DFT results

Q: What does PET-OMat-S (machine-learned potential) give for Mg3S2Se (space group P3m1) (at 3 GPa)?
A: The elastic constant C44 is 13.62 GPa, the Poisson's ratio (Hill average) is 0.382, the longitudinal speed of sound in a polycrystal is 5.711 km/s, the transverse speed of sound in a polycrystal is 2.497 km/s and the elastic Debye temperature is 294.9 K.

In experiments on unstrained Mg1 O1 (Fm-3m), the volume is 9.35 Å³/atom (300 K, diffraction).
Q: What does LAK give for tetragonal Mg1 O1 (space group P42/mnm) (+1% uniaxial strain along [001])?
A: The volume is 12 Å³ per atom.

Task: estimate the PET-MAD-S 1.6 (machine-learned potential) result for rhombohedral I2 K1 Li1 O8 (space group R-3m) (at 5 GPa).
Answer: volume 14 Å³ per atom

Task: estimate the r²SCAN result for hexagonal Li2 Mg1 Pb1 (space group P63/mmc) (+2.4% biaxial strain in the (10-10) plane, other dimensions held).
Answer: energy relative to the unstrained cell 5.239 meV/atom and mean in-plane stress, positive in tension 1.459 GPa

Task: estimate the GGA-PBE result for Ba2TiTaO6 (space group P4/mmm) (+1.6% uniaxial strain along [001]).
Answer: density of states within about 0.2 eV of the Fermi level 0.238 states/eV per atom

In experiments on Ni (Fm-3m), the saturation moment per atom is 0.61 μB (fcc, 298 K).
Task: estimate the r²SCAN result for Ni.
Answer: net magnetic moment 0.7 μB per atom

Q: What does MACE-MPA-0 (machine-learned potential) give for MoSi4C5 (space group P3m1) (-1.5% uniaxial strain along [0001])?
A: The energy relative to the unstrained cell is 2.789 meV/atom and the uniaxial stress, positive in tension is -5.283 GPa.

Q: What does LDA+U give for cubic F3 Mn1 Na1 (space group Pm-3m)?
A: The theoretical band gap is 2.4 eV.

Q: What does GGA-PBEsol give for HfCoPtSi2 (space group I-4m2)?
A: The formation energy is -0.8 eV per atom.

Task: estimate the GGA-PBE result for monoclinic Ge2 S2 Sb2 Te3 (space group Cm).
Answer: mean electron effective mass 0.13 electron masses

Q: What does r²SCAN+rVV10 give for hexagonal Br1 Mo1 Sb1 (space group P-6m2) (at 3 GPa)?
A: The density of states within about 0.2 eV of the Fermi level is 0.864 states/eV per atom.

Q: What does DFT-LDA give for ScIn2AlO6 (space group Cm) (+2% biaxial strain in the (010) plane)?
A: The hole mass (harmonic mean over directions) is 2.605 m_e and the mean in-plane stress, positive in tension is 6.641 GPa.

Task: estimate the PET-OMat-S (machine-learned potential) result for orthorhombic As2 K2 Ni1 (space group Cmcm).
Answer: formation energy -0.4 eV per atom

Task: estimate the Tersoff (force field) result for SiO2 (space group Fd-3m) (+1% biaxial strain in the (111) plane, other dimensions held).
Answer: energy relative to the unstrained cell 2.966 meV/atom and mean in-plane stress, positive in tension 2.562 GPa

Task: estimate the PET-OMat-S (machine-learned potential) result for hexagonal Hg6 Mg1 Ta1 (space group P-6m2).
Answer: lowest optical phonon at the zone centre (negative if imaginary) -30.10 cm⁻¹

Experiment gives WO3 (phase not stated) a Debye temperature of 380 K (1 to 55 K, calorimetric, heat capacity).
Task: estimate the DFT-LDA result for h-WO3 (space group P6/mmm).
Answer: elastic constant C33 630.1 GPa, elastic constant C44 60.23 GPa, Poisson's ratio (Hill average) 0.241, longitudinal speed of sound in a polycrystal 7.381 km/s, transverse speed of sound in a polycrystal 4.310 km/s and elastic Debye temperature 579.5 K

Task: estimate the GGA-PBE result for SrSc2HfO6 (space group P4/mmm).
Answer: lattice constant a 3.957 Å, lattice constant c 8.170 Å, density 5.868 g/cm³ and mean distance to the nearest neighbour 2.140 Å

Q: What does PBE+D3(BJ) give for orthorhombic Mo3 S8 W1 (space group Pmm2) (-1% biaxial strain in the (010) plane)?
A: The longest distance from W to its first shell of neighbours is 2.399 Å and the strain normal to the (010) plane is 0.336 %.

Task: estimate the MACE-MPA-0 (machine-learned potential) result for cubic Mg2 O6 Pb1 Zr1 (space group Fm-3m).
Answer: volume 14 Å³ per atom

Task: estimate the HSE06@PBE result for hexagonal Al4 S1 Se3 (space group P-6m2).
Answer: theoretical smallest direct gap 2.949 eV

Task: estimate the r²SCAN result for monoclinic B4 N3 P1 (space group Cm) (+1.2% shear strain between [010] and [100]).
Answer: hole mass (harmonic mean over directions) 0.343 m_e, energy relative to the unstrained cell 0.790 meV/atom and shear stress 2.866 GPa

Task: estimate the DFT-LDA result for monoclinic Al1 B5 N4 P2 (space group Cm).
Answer: mean electron effective mass 0.96 electron masses

Q: What does GGA-PBEsol give for monoclinic Al2 Ga2 Sr1 (space group C2/m)?
A: The volume is 21 Å³ per atom.

Q: What does DFT-LDA give for rhombohedral Ga2 P1 Sb1 (space group R-3m)?
A: The volume is 19 Å³ per atom.

Task: estimate the GGA-PBE result for trigonal Cd1 O2 Zn1 (space group P3m1).
Answer: lattice constant a 3.437 Å, lattice constant c 11.33 Å, density 6.010 g/cm³, mean distance to the nearest neighbour 2.064 Å, shortest distance from O to its first shell of neighbours 1.969 Å and longest distance from O to its first shell of neighbours 2.231 Å

Task: estimate the r²SCAN result for Ti3WGe8 (space group Amm2).
Answer: formation energy -0.1 eV per atom

Q: What does GGA-PBEsol give for orthorhombic Mg3 O4 Zn1 (space group Pmmm) (-3% uniaxial strain along [100]) (remark: without LO-TO splitting)?
A: The highest zone-center phonon frequency is 585 cm⁻¹.

Task: estimate the GGA-PBE result for monoclinic S1 Se1 Sn4 Te2 (space group P2/m).
Answer: volume 29 Å³ per atom

Task: estimate the PBE+D3(BJ) result for rhombohedral Se2 Ta1 (space group R-3m) (on the lattice of TaS2).
Answer: lowest optical phonon at the zone centre (negative if imaginary) 164.0 cm⁻¹

Task: estimate the DFT-LDA result for orthorhombic Ge1 Si1 W1 (space group Cmcm) (-0.8% uniaxial strain along [100]).
Answer: volume 14 Å³ per atom

Task: estimate the MACE-MPA-0 (machine-learned potential) result for monoclinic Cu2 H2 O1 S1 (space group Pm) (+1.6% biaxial strain in the (001) plane, other dimensions held).
Answer: energy relative to the unstrained cell 1.963 meV/atom and mean in-plane stress, positive in tension 1.557 GPa

Task: estimate the GGA-PBE result for a free-standing 2D crystal of S1 Se3 Ta2 Te4 W2 (remark: doubtful: the gap is so narrow that the bands may be crossed or inverted).
Answer: theoretical smallest direct gap 0.195 eV